{"compound": "La2In", "space_group": "P-6m2", "method": "DFT-r2SCAN", "volume [Å³ per atom]": 33.3}
{"compound": "ScGeSe3", "space_group": "#148", "method": "DFT-r2SCAN", "volume [Å³ per atom]": 26.0}
{"compound": "A15 Ti3Au", "method": "DFT-r2SCAN", "volume [Å³ per atom]": 16.5, "lab value": "volume = 16.54 Å³/atom (diffraction)"}
{"compound": "Sc3Ga5O12", "space_group": "#230", "method": "DFT-r2SCAN", "volume [Å³ per atom]": 10.7}
{"compound": "Y3Ni2Zn9", "space_group": "Immm", "method": "DFT-r2SCAN", "volume [Å³ per atom]": 16.8}
{"compound": "chalcopyrite LiInSe2", "space_group": "I-42d", "method": "DFT-r2SCAN", "volume [Å³ per atom]": 26.3}
{"compound": "PdThTe2", "space_group": "#156", "method": "rev-vdW-DF2", "volume [Å³ per atom]": 32.1}
{"compound": "Dy3CrS6", "space_group": "Pnnm", "method": "DFT-HSE06", "volume [Å³ per atom]": 19.8}